{"compound": "Hf3V2C2N3", "space_group": "R3m", "method": "PBEsol+DMFT", "calculated energy gap [eV]": 0.00}
{"compound": "Ag5Al4", "space_group": "P63/mcm", "method": "r2SCAN", "formation energy from the elements [eV per atom]": 0.05}
{"compound": "NaNbWO6", "space_group": "P-421m", "system": "-0.5% (001) biaxial strain", "method": "evGW0@r2SCAN", "calculated energy gap [eV]": 4.17}
{"compound": "CdSnO2", "space_group": "Imma", "method": "HSE06+D3", "mean atomic volume [Å³ per atom]": 17.4}
{"compound": "ordered Mn2Ga0.5Al0.5", "space_group": "Cmmm", "method": "SevenNet-l3i5 (machine-learned potential)", "remark": "doubtful: it relaxed to a cell whose proportions differ from the given one's by over 8%", "mean atomic volume [Å³ per atom]": 12.2}
{"compound": "cubic CaTiO3", "method": "PBEsol", "remark": "without LO-TO splitting", "maximum zone-center phonon frequency (no LO-TO splitting) [cm^-1]": 589}
{"compound": "trirutile ZnTa2O6", "method": "N12-SX", "mean atomic volume [Å³ per atom]": 11.6, "experiment": "ZnTa2O6 (Pbcn): volume 11.32 Å³/atom (diffraction)"}
{"compound": "CaCu2O3", "space_group": "Pmmn", "system": "uniaxial strain ε = +1.5% along [100]", "method": "LDA", "average DOS within approximately ±0.4 eV of the Fermi level [states/eV per atom]": 0.289}
{"compound": "ZnSnBi2", "space_group": "I-42d", "method": "PET-OMAD-S (machine-learned potential)", "formation energy from the elements [eV per atom]": 0.10}
{"compound": "YNiZn4", "space_group": "F-43m", "method": "MACE-MPA-0 (machine-learned potential)", "remark": "without LO-TO splitting", "maximum zone-center phonon frequency (no LO-TO splitting) [cm^-1]": 267}
{"compound": "TiNb3S4Se4", "space_group": "P3m1", "system": "at 6 GPa", "method": "HISS", "calculated energy gap [eV]": 0.00}
{"compound": "ScCuPb", "space_group": "P63mc", "method": "LDA (VWN)", "calculated energy gap [eV]": 0.00}
{"compound": "Ni2AgCu3", "space_group": "P4/mmm", "method": "PET-OMat-S (machine-learned potential)", "formation energy from the elements [eV per atom]": 0.08}
{"compound": "Co3Au3Sn2", "space_group": "P-4m2", "method": "HSE06", "calculated energy gap [eV]": 0.00}
{"compound": "SrAg2S2", "space_group": "I41/amd", "method": "PBEsol", "formation energy from the elements [eV per atom]": -0.90}
{"compound": "CoCu3Pt4", "space_group": "P4/mmm", "method": "r2SCAN", "mean atomic volume [Å³ per atom]": 13.5}